Computed values

In₃AlGaN₂As₃ (#8), (010) surface, 3.9 Å film; PBE; IP 5.4 eV
Ag₂InAlSe₄ (#82), (100) surface, 15.0 Å film; PBE+D3(BJ); IP 5.7 eV
Sc₂Te₃ (scandium sesquitelluride) (#166), nanosheet, 1 layer; LAK; IP 5.4 eV
tetragonal tin(II) oxide, nanosheet, 3 layers; rev-vdW-DF2; IP 4.5 eV; vs measured: SnO (P4/nmm): ionisation energy 4.65 eV (film, p-type, measured in air, photoelectron spectroscopy in air)
rutile TiO2 (P42/mnm), (001) surface, 7.4 Å film; LDA; IP 6.0 eV; vs measured: ionisation energy 7.36 eV (single crystal, (001) face, photoelectron spectroscopy)
Y₂Sc₃AlN₆ (#12), (010) surface, 14.6 Å film; rVV10; IP 3.2 eV
Cd2HgSTe2 (Imm2), (010) surface, 8.9 Å film; r2SCAN; IP 5.5 eV
B1 silver monochloride, (001) surface, 16.6 Å film; PBE0@PBE; IP 7.1 eV; vs measured: AgCl (Fm-3m): ionisation energy 6 eV (photoemission threshold)
GaBP2 (R3m), (11-20) surface, 7.0 Å film; r2SCAN; IP 5.6 eV
Sc3AlN4 (C2/m), (010) surface, 6.2 Å film; HSEsol; IP 4.0 eV
LaYO₃ (lanthanum yttriate) (#156), (11-20) surface, 5.7 Å film; PBE; IP 3.8 eV
SnGe (#216), (110) surface, 11.0 Å film, hydrogen-capped; r2SCAN+rVV10; IP 4.6 eV